First-principles data

LDA+U gives tetragonal zinc chromite in #141 a calculated electronic band gap of 2.6 eV.
Stillinger-Weber (force field) gives Cd3Hg3SSe5 in P3m1 a lowest optical phonon frequency at Γ (imaginary shown as negative) of 27.27 cm⁻¹.
PBE predicts that tetragonal GaAlSb2 in #115 has a formation energy of -0.2 eV/atom.
PBEsol predicts that tetragonal Fe2CoNi in #123 has an a of 2.875 Å, a D_calc of 8.672 g/cc and a ⟨d_NN⟩ of 2.427 Å.
HSE06@PBE gives tetragonal Na2TaNbO6 in #123 (-3% (001) biaxial strain) a calculated lowest direct band-gap energy E_dir of 3.972 eV.
As measured, GaN (P63mc) has a volume of 11.52 Å³/atom (diffraction). WC predicts that rocksalt gallium(III) nitride in #225 has an atomic volume of 10 A^3/atom.
rSCAN gives tetragonal Sr2HfNbO6 in #123 an atomic volume of 14 A^3/atom.
Experimentally, Nb2O5 (orthorhombic T-phase, Pbam) has a band gap of 3.42 eV (powder, UV-vis spectroscopy). LDA gives orthorhombic niobia in #55 a calculated lowest direct band-gap energy E_dir of 2.585 eV.